Calculated properties

Ga$_{4}$As$_{3}$P (space group Cm, #8), neutral P on the As site (site 3 of 3), 32-atom simulation cell / r²SCAN+D3(BJ) / theoretical widest gap near the Fermi level 1.236 eV / theoretical gap between filled and empty levels 1.236 eV [experiment: Ga4As3P (alloy, F-43m): band gap = 1.72 eV (film, photoluminescence)]
B1 hafnium nitride, Se replacing N, substitution level 1/16 / DFT (r2SCAN) / density of states within about 0.4 eV of the Fermi level 0.286 states/eV per atom
Bi$_{3}$SbTe$_{6}$ (space group Cm, #8), two-dimensional (2D) nanosheet, 1L / HSE06@PBE / theoretical smallest direct gap 1.589 eV
KNaLi$_{2}$Te$_{2}$ (potassium sodium lithium telluride) (space group Pmma, #51), neutral vacancy on the Te sublattice (site 1 of 2), 24-atom simulation cell / HSE06@PBE / theoretical widest gap near the Fermi level 1.258 eV / theoretical gap between filled and empty levels 0.579 eV
Pd$_{4}$TeSe$_{7}$ (space group R3, #146) / DFT-LDA / density of states within about 0.4 eV of the Fermi level 0.557 states/eV per atom / energy of mixing from PdTe2 and PdSe2 in the Pa-3 structure 8.695 meV/atom
Lu2IrAgBi2 (space group R3m), neutral Ir vacancy, 24-atom cell / r²SCAN+rVV10 / density of states within about 0.4 eV of the Fermi level 0.198 states/eV per atom
Na2TaNbO6 (space group R3) / RPBE (remark: doubtful: it includes the strain energy of another functional's geometry) / energy of formation -2.47 eV per atom
CuAu-ordered Ga2PAs (space group P-4m2), S substituting for P, 1 in 8 / DFT (PBEsol) / substitution energy 0.53 eV
Mg$_{2}$CdZn$_{3}$S$_{3}$Se$_{3}$ (space group P31m, #157) / PET-OMAD-S (machine-learned potential) / energy of formation -0.86 eV per atom
intermetallic TaNiAl$_{2}$ (space group I$\bar{4}$m2, #119) / PET-OMat-S (machine-learned potential) (remark: without LO-TO splitting) / top optical phonon 367 cm⁻¹
CoPt2NiSi2 (space group R3m) / MACE-MPA-0 (machine-learned potential) / elastic constant C44 65.31 GPa
Al$_{4}$TaNb$_{3}$O$_{16}$ (aluminum tantalum niobium oxide) (space group Immm, #71), neutral vacancy on the Al sublattice (site 1 of 2), 24-atom supercell, elemental reference states / PET-OMat-S (machine-learned potential) / defect formation energy 11.55 eV
intermetallic Ni$_{4}$AuCuSn$_{2}$ (space group R$\bar{3}$m, #166), neutral Cu on the Au site, 32-atom simulation cell / DFT (PBEsol) / mean outward shift of the defect site's first shell of neighbours -0.075 Å / largest shift of a host atom 0.092 Å
InGa$_{2}$As$_{3}$ (indium gallium arsenide) (space group I$\bar{4}$m2, #119) / GFN1-xTB (tight binding) / shear modulus (Hill average) 23.22 GPa / Young's modulus (Hill average) 61.79 GPa / elastic constant C11 97.66 GPa / elastic constant C12 35.17 GPa / elastic constant C13 49.69 GPa / elastic constant C33 83.02 GPa
CsAgCl2 (space group Cmcm), (001) surface, 5.8 Å film / DFT (PBE) / electron affinity 2.61 eV
CrFeCoSi (space group F-43m) / revPBE (remark: doubtful: it includes the strain energy of another functional's geometry) / energy of formation -0.20 eV per atom
Rb$_{2}$CaH$_{4}$ (rubidium calcium hydride), film with its surfaces parallel to the (001) planes, ~15 Å thick, outermost H replaced by Br / DFT (r2SCAN) / ionization potential 6.14 eV
Mg$_{2}$ZnO$_{3}$ (magnesium zinc oxide) (space group P$\bar{3}$m1, #164), B replacing Zn, substitution level 1/4 / DFT (PBEsol) / lattice constant a 3.079 Å / lattice constant c 7.457 Å / mean distance from the doped site to its 6 nearest neighbours 2.010 Å / change in volume per atom 6.270 %
Ga6As3PSb2 (space group P1) / PET-OMat-S (machine-learned potential) / volume 25.2 Å³ per atom
intermetallic CoAgCu (space group I4mm, #107), (1 1 0) slab, 9.2 Å thick layer / DFT-LDA / net moment 0.53 μB per atom
ScInN$_{2}$ (scandium indium nitride) (space group P$\bar{3}$m1, #164), neutral vacancy on the Sc sublattice (site 1 of 2), 36-atom simulation cell / DFT-LDA (remark: doubtful) / net spin moment of the cell 1 μB
TiMo2 (space group P21/m), (010) surface, 11.0 Å film / PET-OMat-S (machine-learned potential) / surface energy 2.38 J/m²
GST124 (GeSb$_{2}$Te$_{4}$) (space group R$\bar{3}$m, #166) / DFT (PBEsol) / lattice constant a 4.251 Å / lattice constant c 38.71 Å [experiment: a = 4.25, c = 41 Å (trigonal)]
ScGaAl2N4 (space group Pm), neutral Al vacancy (site 2 of 2), 32-atom cell, from the pure elements / r²SCAN+D3(BJ)-ATM (remark: doubtful: it includes the strain energy of another functional's geometry) / defect formation energy 9.19 eV
HfSiO4 (space group P21/m) / DFT (PBEsol) / density 7.101 g/cm³ / mean distance to the nearest neighbour 1.737 Å / lattice constant a 5.333 Å / lattice constant b 3.566 Å / lattice constant c 6.798 Å / β of the conventional cell 101.8 ° [experiment: HfSiO4 (hafnon, I41/amd): density = 6.97 g/cm³ (calculated from X-ray cell, synthetic)]
WMoSi$_{4}$ (tungsten molybdenum silicide) (space group C2/m, #12), (1 0 0) slab, 7.8 Å thick layer / DFT (PBEsol) / mean distance to the nearest neighbour 2.535 Å / distance between the film's outermost nuclei 6.316 Å / shortest distance between two atoms 2.524 Å
GaAlSb$_{2}$ (gallium aluminum antimonide) (space group P3m1, #156), (11$\bar{2}$0) slab, 4.3 Å thick layer / DFT (PBE) (remark: doubtful: it includes the strain energy of another functional's geometry) / surface energy 0.38 J/m²
δ′-niobium nitride, (11$\bar{2}$0) slab, 4.4 Å thick layer / DFT (PBEsol) / mean distance to the nearest neighbour 2.028 Å / distance between the film's outermost nuclei 2.885 Å / shortest distance between two atoms 1.996 Å
indium (In) (space group P6$_{3}$/mmc, #194), (0001) slab, 13.8 Å thick layer / DFT (PBEsol) (remark: doubtful: it includes the strain energy of another functional's geometry) / surface energy 0.46 J/m² [experiment: In (I4/mmm): mean surface energy = 0.63 J/m² (generally measured just below melting point)]
CdHgS2 (space group P3m1), Br substituting for S (next to 3 Cd and 1 Hg), 5.56% Br / DFT (PBEsol) / lattice constant a 4.183 Å / lattice constant c 6.789 Å / mean distance from the doped site to its 4 nearest neighbours 2.891 Å / change in volume per atom 2.322 %
Mg$_{2}$SeTe (space group Pmn2$_{1}$, #31), As replacing Te, substitution level 1/8 / DFT-LDA (remark: doubtful: the moment doesn't fit the electron count, so bands are partly filled on this k-mesh) / net spin moment of the cell 0.778 μB / largest spin moment on one atom 0.162 μB
WAlN$_{2}$ (tungsten aluminum nitride) (space group P3m1, #156), (11$\bar{2}$0) slab, 4.5 Å thick layer / DFT (PBE) / mean distance to the nearest neighbour 1.877 Å / distance between the film's outermost nuclei 3.239 Å / shortest distance between two atoms 1.833 Å